DFT results

Compound, Space group, measured, Theory, Result
hexagonal Bi2Ge3O9, "P6_3/m, No. 176", -, r2SCAN meta-GGA, elastic stiffness c33 77.3 GPa; elastic stiffness c44 30.1 GPa; elastic stiffness c66 46.5 GPa
rock-salt PbSe, -, bulk modulus = 54 GPa (clausthalite), revTPSS, bulk modulus 51 GPa
MnB4, P21/c, -, GGA-PBEsol, Mn spin moment 0.00 μB
trigonal AlCaLiF6, "P-31c, No. 163", "a = 5, c = 9.65 Å (single crystal)", r2SCAN+D4, unit cell dimension a 4.974 Å; cell length c 9.626 Å
trigonal Cs3Sb2Br9, "P-3m1, No. 164", "optical gap = 2.66 eV (powder, exciton absorption peak)", PBE0, calculated E_g (direct) 3.24 eV
cubic Co2ZnO4, "Fd-3m, No. 227", a = 8.047 Å (spinel), RPBE, unit cell dimension a 8.232 Å
C14 Os2Y, "P6_3/mmc, No. 194", -, r2SCAN+rVV10, E_coh 7.49 eV/atom
B2 AuEr, -, volume = 22.08 Å³/atom (diffraction), revTPSS, cell volume per atom 21.8 Å3/atom